Simulation summary

| formula | space group | case | functional | remark | IP [eV] | experiment |
|---|---|---|---|---|---|---|
| SSeZn<sub>2</sub> (11-20) | R3m | 7.8 Å thick | PBEsol | - | 5.9 | - |
| CuO<sub>2</sub>Zn (1 1 0) | Pmma | 7.9 Å thick | PBEsol+D3(BJ) | - | 4.8 | - |
| Cs<sub>2</sub>O (11-20) | R-3m | 8.5 Å thick | AM05 | - | 1.4 | - |
| SeTeW | Imm2 | nanosheet, 2-layer slab | optB86b-vdW | - | 4.9 | - |
| GaIn<sub>3</sub>SSe<sub>3</sub> | Pm | nanosheet, 3-layer slab | PBE+D4 | doubtful | 5.2 | - |
| low cristobalite (O<sub>2</sub>Si) | - | (0 0 1)-oriented surface, 7.0 Å thick | HSE06@PBE | - | 9.5 | O2Si (amorphous): ionisation energy = 9.4 eV |
| Al<sub>5</sub>As<sub>2</sub>P<sub>3</sub> (1 0 0) | Imm2 | 5.9 Å thick | PBE | - | 5.4 | - |
| CaNPZr (11-20) | R3m | 5.3 Å thick | BLYP | - | 3.3 | - |
| zinc-blende CdTe | F-43m | (110) surface, 9.2 Å film | r2SCAN | - | 5.5 | ionisation energy = 5.78 eV ((110) face) |
| wurtzite GaN (10-10) | - | 5.5 Å thick | vdW-DF-cx | - | 5.7 | GaN (P63mc): ionisation energy = 7.5 eV (p-type; sum of electron affinity and band gap) |
| MoSeTe | C2/m | nanosheet, 1 ML | LDA | - | 5.2 | - |
| wurtzite OZn (10-10) | P6<sub>3</sub>mc | 8.4 Å thick | RPBE+D3 | - | 5.6 | ionisation energy = 7.82 eV ((10-10) face) |